DFT results

Within GW (G₀W₀@PBE), tetragonal NbInO3 (space group P4mm, tetragonal) is found to have a calculated energy gap of 2.28 eV.
trigonal Cu2MgS2 (space group P-3m1, trigonal) was studied in r2SCAN meta-GGA, where its calculated energy gap equals 1.37 eV.
When GaP0.5As0.5 (alloy, F-43m) is measured, the band gap is 2.05 eV. Within HSE06 hybrid DFT, CuAu-ordered Ga2AsP is found to have a calculated energy gap of 1.91 eV.
monoclinic CuAu2FrSe2 (space group C2/m, monoclinic) was studied in optB88-vdW, where its calculated energy gap equals 1.32 eV.
Within DFT-LDA, trigonal Cu2MoTi3 (space group P-3m1, trigonal) is found to have a calculated energy gap of 0.00 eV.
tetragonal Ga2InP2As (space group I-4m2, tetragonal) (+1.2% biaxial strain in the (001) plane) was studied in SCAN0, where its calculated energy gap equals 2.19 eV.
tetragonal PdZrMg2 (space group P4/mmm, tetragonal) was studied in HSE06 hybrid DFT, where its calculated energy gap equals 0.00 eV.
rhombohedral KTlCl2 (space group R-3m, rhombohedral) was studied in HSE12s, where its calculated energy gap equals 4.70 eV.
monoclinic SnCuYSe2S (space group Cc, monoclinic) (+2.4% biaxial strain in the (100) plane) was studied in B3LYP, where its calculated energy gap equals 2.40 eV.
Within DFT-LDA, Ca4Bi2O (space group I4/mmm) is found to have a calculated energy gap of 0.67 eV.
HfMnAu4 (space group C2/m) (+1.5% shear strain between [010] and [100]) was studied in r2SCAN+rVV10, where its calculated energy gap equals 0.00 eV.
Within GGA-PBEsol, KClF6 (space group R-3) (+2.25% uniaxial strain along [11-20]) is found to have a calculated energy gap of 3.31 eV.
Within DFT-LDA, ScGa2AlN4 (space group P2/m) (on the lattice of ScIn2AlN4) is found to have a calculated energy gap of 0.70 eV.
orthorhombic ZnHgCd2Se3S (space group Pmm2, orthorhombic) was studied in DD-r2SCANH, where its calculated energy gap equals 1.39 eV.
Within MS1, rhombohedral Ta3ZrO6 (space group R-3, rhombohedral) is found to have a calculated energy gap of 1.18 eV.
orthorhombic CoLa (space group Cmcm, orthorhombic) was studied in HSE06 hybrid DFT, where its calculated energy gap equals 0.00 eV.
In the lab, AgAlS2 (I-42d) shows a band gap of 3.19 eV (the energy of the direct band-edge exciton, at 300 K, by thermoreflectance spectroscopy, on a single crystal). Within SCAN, rhombohedral silver thioaluminate (space group R-3m, rhombohedral) is found to have a calculated energy gap of 2.11 eV.
trigonal Zn7HgS6Te2 (space group P3m1, trigonal) (+2% biaxial strain in the (0001) plane) was studied in r2SCAN+SOC, where its calculated energy gap equals 0.28 eV.
Within rVV10, rhombohedral GeSb2S4 (space group R-3m, rhombohedral) is found to have a calculated energy gap of 0.45 eV.
cubic ZnBa2SbO6 (space group Fm-3m, cubic) (on the lattice of Ba2MgSbO6) was studied in HSE06 hybrid DFT, where its calculated energy gap equals 0.00 eV.
Within r2SCAN meta-GGA, Pb2ZnSnTe4 (space group R-3m) is found to have a calculated energy gap of 0.00 eV.
Within HSE06 hybrid DFT, Fe4Ir (space group I4/m) is found to have a calculated energy gap of 0.00 eV.
orthorhombic AlTaHf (space group Ima2, orthorhombic) (on the lattice of HfTaGa) was studied in r2SCAN meta-GGA, where its calculated energy gap equals 0.00 eV.
Cu2CdSnS2Se2 (space group C2) was studied in r2SCAN meta-GGA (remark: doubtful: the gap is so narrow that the bands may be crossed or inverted), where its calculated energy gap equals 0.12 eV.